{"compound": "InAl5P6", "space_group": "P31m", "method": "PBEsol", "remark": "without LO-TO splitting", "highest zone-center phonon frequency [cm-1]": 444}
{"compound": "ScMgSe2I", "space_group": "I-4m2", "method": "r2SCAN", "remark": "without LO-TO splitting", "highest zone-center phonon frequency [cm-1]": 292}
{"compound": "Hf2SiN4", "space_group": "Cc", "method": "PET-OMat-S (machine-learned potential)", "remark": "without LO-TO splitting", "highest zone-center phonon frequency [cm-1]": 868}
{"compound": "ordered Ge0.25Si0.75", "space_group": "Pmn2_1", "system": "(001) in-plane biaxial strain of +0.75%", "method": "PBEsol", "remark": "without LO-TO splitting", "highest zone-center phonon frequency [cm-1]": 487, "expt.": "Ge0.25Si0.75 (diamond-type random alloy, Fd-3m): highest zone-centre phonon 502 cm⁻¹ (film, 300 K, Raman scattering)"}